Q: What does anisotropic Eliashberg theory in r²SCAN give for CoAl4Si (No. 140) (spin-orbit: if heavy)?
A: The anisotropic Eliashberg Tc (r2SCAN, with any spin-orbit correction) is 2.2 K.

Task: estimate the HSE06+D3 result for As2Te2S (No. 166) (remark: without LO-TO splitting).
Answer: highest phonon wavenumber at q = 0 (without LO–TO splitting) 245 1/cm

Q: What does harmonic phonons in HSE06 (with PBEsol+U's Born charges) give for SrV2O4 (No. 20) (element: Sr)?
A: The per-axis RMS thermal displacement of Sr atoms at 0 K from HSE06 is 0.0361 Å and the per-axis RMS thermal displacement of Sr atoms at 298 K from HSE06 is 0.066 Å.

Q: What does r²SCAN give for NaCaLuZn3O6 (No. 19)?
A: The shear modulus is 62 GPa and the Young's modulus (Y) is 159 GPa.

Task: estimate the HSE06 result for B6P (No. 166) (temperature: 300, grain: 20).
Answer: lattice thermal conductivity along the c axis at 300 K (BTE, HSE06) 206.12 W/(m K)
Measurements on B6P (R-3m) find a thermal conductivity of 0.38 W/(cm K) (polycrystal, 298 K, impure oligocrystalline sample).

Q: What does r²SCAN give for Ag3Au2In (P-3m1)?
A: The density is 12.70 g/cm3, the cohesive energy is 3.07 eV per atom and the DOS at EF is 0.28 per eV per atom.

Task: estimate the BEEF-vdW result for CaTb3Sc4Te8 (R-3m) (compare: mixture).
Answer: E_f (BEEF-vdW) -1.190 eV per atom, BEEF-vdW ensemble standard deviation of the formation energy 0.178 eV per atom, spread of ΔE = E − E(competing-phase mixture) 21 meV per atom and ensemble probability of stability against decomposition into its competing phases 0.00 %

Task: estimate the r²SCAN result for ZrN (No. 166).
Answer: theoretical band-gap energy 0.0 eV
Experiment gives ZrN (NaCl type, Fm-3m) a band gap of 0 eV (a metal, no gap).

Q: What does r²SCAN give for a (301)-oriented ZrCr2 surface (No. 141)?
A: The surface energy per unit area is 2.1 J m⁻².

Task: estimate the r²SCAN result for CaY5P2S4 (C2/m).
Answer: difference in %R between polarizations (λ = 633 nm) 11 points, imaginary part of the interband dielectric function averaged over 800–2500 nm 5.8, volume-normalized absorption cross-section of a small spherical particle in water, averaged over λ = 700–1350 nm 34.3 μm² per μm³ and volume-normalized absorption cross-section of a small spherical particle in water, averaged over λ = 400–700 nm 10.7 μm² per μm³

Task: estimate the r²SCANh result for Cr4Ti5GeO18 (P1) (remark: the magnetic order is undecided).
Answer: highest magnetic moment on any atom 2.40 Bohr magnetons, magnetic polarization J 0.25 T and E(lowest non-FM order) − E(FM) -8 meV per magnetic atom

Q: What does r²SCAN give for LiYF4 (I41/amd)?
A: The theoretical minimum direct band gap is 8.69 eV.
When LiYF4 (I41/a) is measured, the optical gap is 10.5 eV (host band transition energy).

Q: What does HSE06 give for GaAsO4 (I41md)?
A: The theoretical minimum direct band gap is 2.38 eV and the theoretical band gap including spin-orbit coupling is 2.39 eV.

Q: What does r²SCAN+rVV10 give for TlLaHg6Ti8O24 (No. 200)?
A: The theoretical band-gap energy is 1.4 eV.

Task: estimate the r²SCAN result for a (22-1)-oriented Sc3Al8Ge surface (No. 12).
Answer: vacuum work function 4.3 eV

Task: estimate the r²SCAN result for InAlF4 (No. 74).
Answer: total magnetic moment per atom 0.0 μB per atom

Task: estimate the r²SCAN result for Mg8Ti3TaCO7N4 (No. 186).
Answer: second-highest principal plasma energy divided by the highest 1, solar absorptance of a flat surface 70 %, daylight transmittance at a film thickness of 200 nm 5 %, localized surface plasmon resonance quality factor −ε1/ε2 at 555 nm 0.00, power reflection coefficient at 555 nm 13 % and difference in %R between polarizations (λ = 555 nm) 2 points

Q: What does r²SCANh give for CsRb3Hf4Ge3O16 (No. 1)?
A: The average volume per atom is 21 A^3/atom.

Task: estimate the r²SCAN result for Hf2TaN3 (No. 194).
Answer: imaginary part of the interband dielectric function averaged over 800–2500 nm 45.2, volume-normalized absorption cross-section of a small spherical particle in water, averaged over λ = 700–1350 nm 3.3 μm² per μm³ and volume-normalized absorption cross-section of a small spherical particle in water, averaged over λ = 400–700 nm 17.9 μm² per μm³

Q: What does PBEsol give for BaLa2ZnS5 (No. 140)?
A: The average volume per atom is 23 A^3/atom.
As measured, it has a volume of 24.20 Å³/atom (diffraction).

Task: estimate the r²SCAN result for a (11-2)-oriented Pd7Te3 surface (No. 12).
Answer: vacuum work function 4.7 eV

Q: What does r²SCAN give for Ca13Zr2Ir2 (No. 139)?
A: The average volume per atom is 37 A^3/atom.

Task: estimate the HSEsol result for CsSmSiS4 (No. 19) (remark: 4f moments left out).
Answer: total magnetic moment per atom 0.0 μB per atom

Task: estimate the perturbation theory (r²SCAN) result for AgScTe2 (C2/m).
Answer: clamped-ion permittivity ε∞ used for AMSET transport calculations 10.6